PBE+U gives Mn2InCuO6 (C2/c, #15) a net magnetic moment μ of 0.0 Bohr magnetons per atom. PBE+U gives Co2CuO4 (Fd-3m, #227) (remark: doubtful: the cells may be in different spin or electronic states, so their differences needn't come from the stated change) an average DOS within approximately ±0.4 eV of the Fermi level of 0.699 states/eV per atom, an electron spin polarization in an energy window around EF of 46.22 % and a maximum spin magnetic moment on a single atom of 2.660 μ_B. PBE gives a 2D form of SnTiSe4 (+0.8% biaxial strain in its plane) a workfunction of 5.9 eV. PBEsol gives ordered Cd0.8Hg0.2S (I-4, #82) a conduction-band effective mass of 0.08 m0. r²SCAN+D3(BJ) predicts that MoWP2I2 (Pmc21, #26) has an a of 3.434 angstrom, a lattice parameter b of 12.69 angstrom, a unit-cell parameter c of 6.181 angstrom, a crystal density of 7.340 g/cc, a mean NN distance of 2.523 angstrom and a shortest W–neighbor distance in the first coordination shell of 2.419 angstrom. HSE06@PBE predicts that TaAlBa2O6 (P4/mmm, #123) (-1% biaxial strain in the (100) plane) has a computed electronic band gap of 2.7 eV. LDA gives simple hexagonal Sn a volume of 27 Å³/atom. Experiment gives Sn (I41/amd) a volume of 27.05 Å³/atom (diffraction). r²SCAN+D4 predicts that TeI2 (P42/mnm, #136) has a ΔHf of -0.2 eV/atom. PBE gives ordered Mg0.75Zn0.25S (Pm-3m, #221) (at 6 GPa) a computed direct band gap of 0.497 eV. WC predicts that Zr2N2O (C2/m, #12) (remark: doubtful: it includes the strain energy of another functional's geometry) has a ΔHf of -2.4 eV/atom. PBE predicts that YAlO3 (R-3c) has an a of 5.305 angstrom, a unit-cell parameter c of 12.75 angstrom, a crystal density of 5.254 g/cc, a mean NN distance of 1.975 angstrom, a shortest Y–neighbor distance in the first coordination shell of 2.246 angstrom and a largest Y–ligand distance in the first coordination shell of 2.246 angstrom. In the lab, YAlO3 (orthorhombic perovskite, Pnma) shows a density of 5.35 g/cm³. GFN1-xTB (tight binding) predicts that 2H-WSe2 (at 0.5 GPa) has a computed direct band gap of 1.991 eV. Measurements on WSe2 (P63/mmc) find a smallest direct gap of 1.69 eV (as the energy of the A exciton, extrapolated to 0 K, by reflectance contrast spectroscopy, on a flake 20 nm thick). rev-vdW-DF2 predicts that PbBaO2 (Pma2, #28) (+3% uniaxial strain along [100]) has a strain-induced change in total energy of 4.458 meV/atom and a longitudinal stress in uniaxial tension (+) or compression (−) of 2.449 GPa. WC predicts that AgLi2 (P6/mmm, #191) has a (ρλ)_ab of 10.82 10⁻¹⁶ Ω m² and a ρλ figure of merit for c-axis transport of 8.896 10⁻¹⁶ Ω m². PBE+D3(BJ) gives CdCl2 (P-4m2, #115) an energy per atom referenced to the R-3m structure of 82.69 meV/atom. PBEsol predicts that chalcopyrite AlAgTe2 has a computed direct band gap of 1.095 eV. In the lab, it shows a band gap of 2.27 eV. HSEsol predicts that CdN4 (C2/m, #12) has a computed electronic band gap of 0.0 eV. PBE predicts that Cu4CdMgO6 (Cm, #8) has a ΔHf of -0.8 eV/atom. PET-OMAD-S (machine-learned potential) gives La2Sb (I4/mmm, #139) a ΔHf of -0.9 eV/atom. In the lab, it shows a formation enthalpy of -293.8 kJ/mol (300 K, direct-reaction isoperibol calorimetry). r2SCAN gives LiSr2Fe3O6 (Fmmm) a net magnetic moment μ of 0.0 Bohr magnetons per atom. BLYP gives Pb3HfTi2O9 (Cmmm) (at 4 GPa) a volume of 13 Å³/atom. PBEsol predicts that Al2GaScLu4O12 (R3, #146) (+2.4% uniaxial strain along [1-100], other dimensions held) has a computed direct band gap of 3.498 eV. PBE+U predicts that NbCo3Li2O8 (P63mc, #186) has an a of 5.759 angstrom and a unit-cell parameter c of 9.411 angstrom. PBE predicts that Mo2NbTaP4 (P3m1, #156) (+3.6% shear strain between [1-100] and [0001]) has a mean NN distance of 2.455 angstrom, a shortest Mo–neighbor distance in the first coordination shell of 2.421 angstrom and a largest Mo–ligand distance in the first coordination shell of 2.525 angstrom. PBEsol gives Ca3AsBr3 (Pm-3m, #221) a Poisson's ratio (Voigt–Reuss–Hill average) of 0.235, a vL (polycrystal) of 4.429 km/s, a polycrystalline shear wave velocity of 2.607 km/s and a Debye temperature from elastic constants of 280.7 K. PBEsol predicts that In6P5As (Pm, #6) (+3% biaxial strain in the (001) plane) (remark: doubtful: the gap is so narrow that the bands may be crossed or inverted) has a computed direct band gap of 0.162 eV. PBEsol predicts that MoHfN2 (P-6m2, #187) has a volume of 11 Å³/atom. GFN1-xTB (tight binding) gives MoWS2Se2 (P3m1, #156) (-1% uniaxial strain along [11-20]) a volume of 18 Å³/atom. PBE predicts that CrP (P-6m2) has a volume of 12 Å³/atom. Experiment gives CrP (Pnma) a volume of 12.47 Å³/atom (diffraction). LDA gives AuPdLi2 (Fm-3m, #225) a volume of 13 Å³/atom. PBEsol predicts that Sn8AuCo (C222, #21) has an a of 6.408 angstrom, a lattice parameter b of 11.31 angstrom, a unit-cell parameter c of 6.390 angstrom, a crystal density of 8.642 g/cc, a mean NN distance of 2.686 angstrom and a shortest Sn–neighbor distance in the first coordination shell of 2.661 angstrom. r2SCAN gives CuInRb2Cl6 (Fm-3m, #225) (+2.4% biaxial strain in the (001) plane) a volume of 26 Å³/atom.